Calculated properties

According to r²SCAN+SOC, Hf6GaBi2 (space group P-62m) (remark: doubtful: it includes the strain energy of another functional's geometry) has an E_form of -0.32 eV/atom.
At the PBEsol level, Cd3SSe2 (space group Cc, #9) shows an E_form of -0.58 eV/atom.
At the PET-MAD-S 1.6+D3(BJ) (machine-learned potential) level, GaAlNa2P2H2 (space group Cm, #8) shows an E_form of -0.53 eV/atom.
At the MS1 level, L12 YPd3 (space group Pm-3m) (remark: doubtful: it includes the strain energy of another functional's geometry) shows an E_form of -0.86 eV/atom. Experimentally, it has a formation enthalpy of -316 kJ/mol, or -0.8188 eV/atom (direct synthesis calorimetry).